{"compound": "wurtzite AlAs", "space_group": "P63mc", "method": "GFN1-xTB (tight binding)", "average volume per atom [A^3/atom]": 21.7, "measured": "AlAs (F-43m): volume = 22.67 Å³/atom (diffraction)"}
{"compound": "Sc2YGaSiO8", "space_group": "Cm", "method": "DFT-PBEsol", "average volume per atom [A^3/atom]": 11.6}
{"compound": "Co5NiSi3", "space_group": "Amm2", "method": "MACE-MPA-0 (machine-learned potential)", "average volume per atom [A^3/atom]": 11.2}
{"compound": "ordered AlSe0.75S0.25", "space_group": "P3m1", "system": "+0.8% biaxial strain in the (0001) plane", "method": "PET-MAD-S 1.6+D3(BJ) (machine-learned potential)", "average volume per atom [A^3/atom]": 24.4}
{"compound": "GaBP2", "space_group": "R3m", "system": "at 4.5 GPa", "method": "DFT-PBEsol", "average volume per atom [A^3/atom]": 15.0}
{"compound": "Sn2GePb", "space_group": "Pm", "method": "PET-OMAD-S (machine-learned potential)", "average volume per atom [A^3/atom]": 33.2}
{"compound": "ordered AlP0.5As0.25Sb0.25", "space_group": "Pmm2", "method": "DFT (LDA)", "average volume per atom [A^3/atom]": 22.5}
{"compound": "ScGa2BP4", "space_group": "Pm", "system": "at 4 GPa", "method": "PET-OMat-S (machine-learned potential)", "average volume per atom [A^3/atom]": 18.6}